DFT results

SrTl2 (P63/mmc) was studied in r²SCAN, where its negative of the reaction energy for N2 uptake equals 0.52 eV per molecule and its first-step N2 uptake by mass equals 5.6 %. Within r²SCAN+U+rVV10, Fr4MnCl6 (R-3c, rhombohedral) is found to have a theoretical direct gap Eg^dir of 4.00 eV. Within r²SCAN, CaVC (Pnma, orthorhombic) is found to have an E_form of -0.04 eV/atom. Within r²SCAN, Ti2Nb3C (C2/m, monoclinic) is found to have a net spin moment of 0.00 μB per atom. NaBa2Cu2O5 (Immm) was studied in r²SCAN+U, where its max. atomic moment equals 0.39 Bohr magnetons, its μ0M equals 0.00 T, its absolute DOS spin polarization at EF equals 0.00 % and its E(lowest non-FM order) − E(FM) equals -18 meV per magnetic atom. Mn4CoSiB2 (C2/m) was studied in r²SCAN, where its net spin moment equals 1.33 μB per atom. Ca2Nd2Cu3O8 (I4/mmm, tetragonal) was studied in r²SCAN (remark: 4f levels left out), where its theoretical energy band gap equals 0.34 eV. Within r²SCAN+rVV10, Mg3P2 (magnesium phosphide) (P-3m1, trigonal) is found to have a mean atomic volume of 19.3 Å3/atom. As measured, Mg3P2 (Pn-3m) has a volume of 20.75 Å³/atom (diffraction). Within r²SCAN, Au2ScRuO6 (C2, monoclinic) is found to have a net spin moment of 0.00 μB per atom. Within GGA-PBEsol, KSr5Ti4V2N12 (P4mm) is found to have a crystal density of 4.63 g/cm3, an energy relative to competing phases of 42 meV/atom and a total density of states (TDOS) at EF of 0.11 per eV per atom. Within r²SCAN, Co5Pd3 (P4/mmm, tetragonal) is found to have an E_form of 0.00 eV/atom. HfAuIn (F-43m, cubic) was studied in r²SCAN, where its crystal density equals 12.30 g/cm3, its energy relative to competing phases equals -56 meV/atom and its cohesive energy Ec equals 4.59 eV/atom.